crystal	space group	case	functional	cell volume per atom [Å^3/atom]	measured
vacancy-ordered double perovskite cesium chlorostannate	-	0.5 GPa	GGA-PBEsol	29.7	Cs2SnCl6 (Fm-3m) at ambient pressure: volume 30.78 Å³/atom (diffraction)
vacancy-ordered double perovskite rubidium hexachlorotellurate(IV)	-	-	r²SCAN	30.2	volume 29.77 Å³/atom (diffraction)
tetragonal niobyl arsenate	No. 129	-	MACE-MPA-0+D3(BJ) (machine-learned potential)	13.5	-
Cs2Pb2Cl3I3	P-4m2	at 3 GPa	PET-MAD-S 1.6 (machine-learned potential)	39.1	-
Sr2HfTiO6	Amm2	-3% uniaxial strain along [010]	GGA-PBE	13.2	-
trigonal EuZn₂PAs	No. 156	-	GGA-PBE	20.9	-
orthorhombic PtSi	Pnma	-	PET-OMAD-S (machine-learned potential)	14.9	volume 14.95 Å³/atom (diffraction)
rhombohedral Si₃C	No. 160	15 GPa	r²SCAN	13.0	-